Calculated properties

Calculations on monoclinic Au2Mg8Pd [No. 12] with DFT (r2SCAN) yield a maximum ρλ over the transport axes of 16.3 ×10⁻¹⁶ Ω m².
With DFT (r2SCAN), we obtain for tetragonal Al4CaGa2 [No. 136] a C11 of 117 GPa, a C12 of 35.0 GPa, a C13 of 47.7 GPa, a C33 of 143 GPa, a C44 of 36.2 GPa and a C66 of 45.5 GPa.
Calculations on 6H-IrO3Sr [No. 15] with hybrid DFT (HSE06) yield a calculated bandgap energy of 0.2 eV. Experimentally, IrO3Sr (Pnma) has a band gap of 0 eV (a metal, no gap).
Calculations on hexagonal NiSb2Y6 [No. 189] with r²SCAN+rVV10 yield a formation energy per atom of -0.8 eV per atom.
Calculations on SnTaS4 [C2/m] with r²SCAN+rVV10 yield a volume of 22 Å^3/atom.
Calculations on Ca8MgN4 [I4/m] with DFT (r2SCAN) yield a saturation magnetisation μ_0M_s of 0.031 T and a spin polarization P at the Fermi energy of 16 %.
With DFT (r2SCAN), we obtain for trigonal barium antimonate [No. 162] a number of 2p electrons per oxygen atom in filled states of 5.1 and an occupied O 2p band centre relative to the VBM of -1.65 eV.
With DFT (r2SCAN), we obtain for rhombohedral AmAtNa2O6 [No. 148] a hole eff. mass (ab plane) of 6.6 m_e and an effective mass of holes in the c direction of 12 m_e.
With DFT (r2SCAN), we obtain for rhombohedral Ag3BiS3 [No. 161] a m_e* (∥ ab) of 0.52 m_e and a c-axis electron effective mass of 0.41 m_e.
Calculations on orthorhombic Si6TiW2 [No. 21] with DFT (r2SCAN) yield a real part of the dielectric constant at a wavelength of 633 nm of 23 and an Im(ε) at 633 nm of 21.
Calculations on monoclinic CeP2RbS6 [No. 14] with r²SCAN+rVV10 yield a zz component of the Rb electric-field-gradient tensor in its principal axis system of 1.90 ×10²¹ V/m², an electric field gradient asymmetry η at the rubidium nucleus of 0.06, a magnitude of the Rb quadrupole coupling constant of 6.12 MHz and a highest Rb NQR frequency of 3.06 MHz.
Calculations on orthorhombic Bi3PdSr [No. 31] with r²SCAN+rVV10 yield a NN Pd–Bi separation of 2.72 Å and a NN Sr–Pd separation of 3.27 Å.